First-principles data

When a neutral N interstitial in Al3NO3 (space group R-3m) (28-atom cell) is calculated with revPBE+D3, the net μ_spin per cell is 1 μ_B and the maximum local spin moment is 0.626 μ_B.
When Ge4S2SeTe (space group Pm) is calculated with r2SCAN+rVV10, the lattice parameter a is 4.579 angstrom, the b-axis lattice constant is 3.795 angstrom, the lattice parameter c is 10.90 angstrom, the ρ_calc is 4.919 g/cm³, the average distance from each atom to its closest neighbor is 2.500 angstrom and the conventional-cell β is 90.01 deg.
We ran DFT (PBEsol) on a neutral vacant Te site in a sheet of molybdenum ditelluride (36-atom cell) and found that its height difference Δz between the highest and lowest atoms is 3.804 angstrom, its avg. 1NN radial relaxation around the defect (+ outward, − inward) is -0.064 angstrom and its maximum atomic displacement in the host lattice is 0.167 angstrom.
We ran DFT (PBE) on InGaTe2 (space group R-3m) and found that its lattice parameter a is 4.311 angstrom, its lattice parameter c is 21.26 angstrom, its ρ_calc is 6.404 g/cm³, its average distance from each atom to its closest neighbor is 3.036 angstrom and its shortest interatomic contact is 3.017 angstrom.
When BiAs3SeTe5 (space group Cm) is calculated with PET-MAD-S 1.6+D3(BJ) (machine-learned potential), the Hill shear modulus is 13.77 GPa, the modulus of elasticity (Hill average) is 34.90 GPa, the ω_max(Γ) of the simulation cell is 214.7 cm^-1 and the Poisson's ratio from the Hill-averaged bulk and shear moduli is 0.267.
We ran DFT (LDA) on Al5GaN6(10-10) surface (space group P31m) (4.7 Å film) (remark: doubtful: it includes the strain energy of another functional's geometry) and found that its specific surface energy is 2.82 J m⁻².
When a freestanding sheet of germanium selenide is calculated with DFT (LDA), the VBM depth below vacuum is 4.39 eV.
Experiment gives GeBi2Te4 (R-3m) a formation enthalpy of -114 kJ/mol. We ran rVV10 on GeBi2Te4 (space group R-3m) and found that its ΔHf is -0.19 eV atom⁻¹.
When Ge substituting for Al (site 2 of 4) in GaAl4PSb4 (space group R3m) (1 in 16) is calculated with DFT (PBEsol) (remark: doubtful: the moment doesn't fit the electron count, so bands are partly filled on this k-mesh), the net μ_spin per cell is 0.558 μ_B and the maximum local spin moment is 0.082 μ_B.
We ran PBE+D3(BJ) on PtPdTe2Se2 (space group Pm) and found that its ΔHf is -0.36 eV atom⁻¹.
We ran optB88-vdW on tetragonal hafnium oxide(100) surface (5.4 Å film) (remark: doubtful: it includes the strain energy of another functional's geometry) and found that its specific surface energy is 2.10 J m⁻².
We ran PET-OMAD-S (machine-learned potential) on HfTiGe2 (space group P2_1/m) and found that its cell volume per atom is 16.8 A^3/atom.
When a neutral vacant Al site (site 3 of 5) in Al5P3As2 (space group R3m) (30-atom cell, from the pure elements) is calculated with MACE-MPA-0 (machine-learned potential), the defect formation energy is 3.61 eV.
When a substitutional Ni impurity in cobalt (space group Fm-3m) (12.5% Ni) is calculated with DFT (PBE), the density of states within about 0.4 eV of the Fermi energy is 1.098 states/eV per atom, the spin polarization near the Fermi level is -63.24 %, the net μ_spin per cell is 12.04 μ_B and the maximum local spin moment is 1.693 μ_B.
We ran rev-vdW-DF2 on RuFeCl6 (space group R3) and found that its maximum local spin moment is 3.644 μ_B.
In experiments on Ba2ZrTiO6 (alloy, Pm-3m), the band gap is 3.3 eV (diffuse reflectance). We ran mBJ on Ba2ZrTiO6 (space group Fm-3m) and found that its calculated widest gap in the density of states around EF is 3.193 eV and its calculated HOMO-LUMO energy gap ΔEHL is 3.193 eV.